Task: estimate the r²SCAN result for Rb$_{4}$Au$_{7}$Tl$_{2}$ (R$\bar{3}$m, no. 166).
Answer: E$_{f}$ -0.3 eV atom⁻¹

Task: estimate the r2SCAN+D4 result for Li$_{6}$NHBr$_{2}$ (Fm$\bar{3}$m, no. 225).
Answer: magnetic moment per atom 0.0 Bohr magnetons per atom

Task: estimate the r²SCAN result for BaSrNb$_{2}$O$_{6}$ (P4/mmm, no. 123).
Answer: color coordinate b* 56, lowest principal plasma energy 4.72 eV, polarization-dependent reflectance difference (633 nm) 1 points and volume-normalized absorption cross-section of a small spherical particle in water, averaged over λ = 700–1350 nm 52.8 μm² per μm³

Task: estimate the HSE06+D3 result for PbBrF (P4/nmm, no. 129).
Answer: volume per atom 22 Å³ per atom
Experimentally, it has a volume of 22.10 Å³/atom (diffraction).

Q: What does r²SCAN give for Li$_{2}$Pt$_{2}$H$_{3}$ (Cmmm, no. 65)?
A: The line resistivity at 8 nm linewidth and 300 K (square cross-section, r2SCAN) is 6.1 μΩ cm.

Q: What does r²SCAN give for KAg$_{2}$PS$_{4}$ (I$\bar{4}$2m, no. 121)?
A: The D$_{calc}$ is 3.79 g/cm^3.

Task: estimate the r²SCAN result for LaPa3O9 (P3m1).
Answer: magnetic moment per atom 0.0 Bohr magnetons per atom

Task: estimate the r2SCAN+D4 result for NbS2BrCl (Cm).
Answer: electron effective mass 1.20 m_e